* Sn2GeSi5 (space group Cm): r²SCAN formation energy 0.13 eV per atom
* GaAlN2 (space group #156), ordered, space group P3m1, 33% unlike pairs: LDA (remark: doubtful: it includes the strain energy of another functional's geometry) formation energy -1.27 eV per atom
* HfO2 (space group P42/nmc): WC formation energy -3.78 eV per atom; vs observed: HfO2 (phase not stated): formation enthalpy -1145 kJ/mol (298 K)
* Sr2HfZrO6 (space group Amm2): r²SCAN formation energy -3.58 eV per atom
* BaPbNb2O6 (space group P4/mmm): SevenNet-0 (machine-learned potential) formation energy -2.39 eV per atom
* RbLaSn2O6 (space group P4/mmm): PBEsol formation energy -2.22 eV per atom
* Ni3B (trinickel boride) (space group #62): SevenNet-0 (machine-learned potential) formation energy -0.28 eV per atom; vs observed: formation enthalpy -0.23 eV/atom (orthorhombic, 298 K)
* CsTlSnF6 (space group P3m1): PBEsol formation energy -2.50 eV per atom
* ZrTiN2 (space group #123): PBE formation energy -1.68 eV per atom
* CuAlO2 (copper aluminum dioxide) (space group #160): PBE formation energy -1.65 eV per atom
* PbAl2HfO6 (space group #44): PBEsol (remark: doubtful: it includes the strain energy of another functional's geometry) formation energy -2.74 eV per atom
* Ca2Mn5Co12 (space group #166): PBE formation energy 0.12 eV per atom
* CdSn3S4 (space group R-3m): AM05 (remark: doubtful: it includes the strain energy of another functional's geometry) formation energy -0.52 eV per atom
* Ta2WMoS8 (space group Cm): r²SCAN+D3(BJ) formation energy -1.15 eV per atom
* Ba3SiSe (space group #221): PBE formation energy -0.55 eV per atom
* ScAl3C3 (space group #194): PW91 (remark: doubtful: it includes the strain energy of another functional's geometry) formation energy -0.44 eV per atom
* Hg3SeTe2 (space group #20): WC formation energy -0.19 eV per atom
* Bi2RuLaO6 (space group #146): PBEsol formation energy -1.60 eV per atom
* KHgCl3 (space group #221): PBE formation energy -1.11 eV per atom; vs observed: KHgCl3 (phase not stated): formation enthalpy -671.1 kJ/mol
* PbZnSSe (space group #38): MACE-MPA-0 (machine-learned potential) (remark: doubtful: it includes the strain energy of another functional's geometry) formation energy -0.34 eV per atom
* Mg12NiGeSi4 (space group #189): PBE formation energy -0.10 eV per atom
* GaN (gallium mononitride) (space group #194): PET-OMat-S (machine-learned potential) formation energy 0.09 eV per atom; vs observed: GaN (P63mc): formation enthalpy -160 kJ/mol (298 K, thermochemical tables)
* NbGe2 (niobium digermanide) (space group #70): PET-OMAD-S (machine-learned potential) formation energy -0.45 eV per atom; vs observed: NbGe2 (hexagonal, P6222): formation enthalpy -87.1 kJ/mol, or -0.301 eV/atom (298 K, derived from disproportionation temperature and thermodynamic data)
* Ru7Ir3 (space group #187): LDA formation energy 0.00 eV per atom